Q: What does PBEsol give for orthorhombic intermetallic Nb6MoCo5 (space group Immm)?
A: The volume is 14.4 Å³/atom.

Task: estimate the LDA result for Ta4MoSSe9 (space group R3m) (remark: doubtful: it includes the strain energy of another functional's geometry).
Answer: formation energy -0.82 eV/atom

Q: What does MS-PBEl give for hexagonal COV2 (space group P6_3/mmc)?
A: The volume is 9.2 Å³/atom.

Q: What does AM05 give for K2N2F (space group C2/m)?
A: The density of states within about 0.2 eV of the Fermi level is 0.477 states/eV per atom.

Q: What does MACE-MPA-0 (machine-learned potential) give for Ag4Zn2SiGeSe4Te4 (space group C2) (remark: without LO-TO splitting)?
A: The highest zone-center phonon frequency is 340 cm-1.

Task: estimate the r²SCAN+rVV10 result for tetragonal intermetallic Al5WCo4 (space group P4/mmm).
Answer: volume 12.0 Å³/atom

Q: What does PET-OMat-S (machine-learned potential) give for tetragonal zinc tungsten oxide ZnWO4 (space group I4_1/a)?
A: The volume is 11.7 Å³/atom.
Experimentally, ZnWO4 (P2/c) has a volume of 11.07 Å³/atom (293 K, diffraction).

Q: What does MACE-MPA-0 (machine-learned potential) give for tetragonal intermetallic Ti10Mn8FeMo (space group I4/mmm)?
A: The shear modulus (Hill average) is 64.51 GPa, the Young's modulus (Hill average) is 171.2 GPa, the elastic constant C11 is 247.6 GPa, the elastic constant C12 is 150.3 GPa, the elastic constant C13 is 98.28 GPa and the elastic constant C33 is 294.4 GPa.

Task: estimate the PET-MAD-S 1.6+D3(BJ) (machine-learned potential) result for TeAsCl (space group P3m1).
Answer: elastic constant C44 15.88 GPa and Poisson's ratio (Hill average) 0.237

Task: estimate the MACE-MPA-0 (machine-learned potential) result for In2Ga3P4As (space group Cm) (-2% uniaxial strain along [100]).
Answer: energy relative to the unstrained cell 3.200 meV/atom and uniaxial stress, positive in tension -2.169 GPa

Q: What does HSE06 give for CdHgZn2S4 (space group I-42m) (+2% uniaxial strain along [001], other dimensions held)?
A: The mean distance to the nearest neighbour is 2.428 Å, the shortest distance from S to its first shell of neighbours is 2.385 Å and the longest distance from S to its first shell of neighbours is 2.567 Å.

Task: estimate the r2SCAN result for tetragonal chromium cobalt germanide CrCo2Ge (space group P4/mmm) (under 2 GPa).
Answer: volume 11.5 Å³/atom

Task: estimate the HSE06 result for monoclinic copper indium antimonide Cu2In3Sb2 (space group C2/m).
Answer: computed band gap 0.00 eV

Q: What does AM05 give for tetragonal Br5Cs2IMo (space group I4mm)?
A: The computed band gap is 0.00 eV.

Q: What does r2SCAN give for rhombohedral Al3In2N3P2 (space group R3m) (uniaxially strained by -1.5% along [0001])?
A: The computed band gap is 0.00 eV.

Task: estimate the SevenNet-0 (machine-learned potential) result for orthorhombic intermetallic TaMoRuNi5 (space group Pmm2).
Answer: lowest optical phonon at the zone centre (negative if imaginary) 84.28 cm⁻¹

Task: estimate the vdW-DF-cx result for trigonal potassium thallium zinc phosphide KTlZn2P2 (space group P-3m1).
Answer: volume 23.7 Å³/atom

Q: What does rev-vdW-DF2 give for rhombohedral S3Se3SnZr2 (space group R3)?
A: The volume is 24.5 Å³/atom.

Q: What does TM give for Zn6SnSSe6 (space group R3m)?
A: The mean electron effective mass is 0.16 m_e.

Q: What does MACE-MPA-0 (machine-learned potential) give for Zn2PtO4 (space group Cmmm)?
A: The formation energy is -1.11 eV/atom.

Task: estimate the PBEsol result for rhombohedral gadolinium platinum aluminum germanide GdPtAl4Ge2 (space group R-3m).
Answer: formation energy -0.68 eV/atom

Q: What does r2SCAN give for monoclinic lithium calcium yttrium sulfide Li2CaY3S6 (space group C2/m)?
A: The formation energy is -2.23 eV/atom.

Task: estimate the PBEsol result for monoclinic bismuth tungsten oxide Bi2WO6 (space group C2/m) (ε_biax = -3% in the (100) plane, all other strains zero).
Answer: energy relative to the unstrained cell 30.20 meV/atom and mean in-plane stress, positive in tension -12.00 GPa

Task: estimate the rev-vdW-DF2 result for cubic intermetallic TiCo4Pt (space group F-43m).
Answer: volume 12.1 Å³/atom